CHGNet 0.3.0 (machine-learned potential) gives Cd3S2Se in Immm (at 1 GPa) a lowest zone-center optical phonon frequency (negative if imaginary) of -54.91 cm^-1.

SevenNet-0 (machine-learned potential) gives MgV3N in Pm-3m a lowest zone-center optical phonon frequency (negative if imaginary) of 109.6 cm^-1.

hybrid DFT (HSE06) gives NbAu2 in P6/mmm (at 4 GPa) a cell volume per atom of 16.7 A^3/atom. Experiment gives NbAu2 (P6/mmm) at ambient pressure a volume of 16.69 Å³/atom (diffraction).

PBE0 predicts that fergusonite yttrium tantalate in C2/c (+3% uniaxial strain along [100]) has a computed band gap Eg of 6.66 eV. Experimentally, unstrained YTaO4 (C2/c) has a band gap of 5.0 eV (transmittance).

DFT-PBEsol predicts that Ta4P4Te3Se in C2 (remark: doubtful: it relaxed to a cell whose proportions differ from the given one's by over 8%) has a formation energy per atom of -0.55 eV per atom.

DFT (r2SCAN) gives Tl2S (thallium(I) sulfide) in P-3m1 a D_calc of 7.659 g/cm³, a nearest-neighbor distance averaged over all atoms of 2.930 angstrom, a unit-cell edge length a of 4.180 angstrom, a c-axis length of 6.315 angstrom and an avg. NN distance at the S site (6 neighbors) of 2.930 angstrom. Experimentally, it has a = 4.05, c = 6.063 Å (diffraction). Experimentally, Tl2S (R-3) has a density of 8 g/cm³ (288 to 298 K).

MS2 gives rock-salt zirconium carbide (-3% biaxial strain in the (110) plane) a cell volume per atom of 12.4 A^3/atom. When unstrained ZrC (Fm-3m) is measured, the volume is 12.98 Å³/atom (298 K, diffraction).

DFT (r2SCAN) predicts that InAs (indium arsenide) in Cmc21 has a cell volume per atom of 28.5 A^3/atom. In experiments on InAs (F-43m), the volume is 27.79 Å³/atom (diffraction).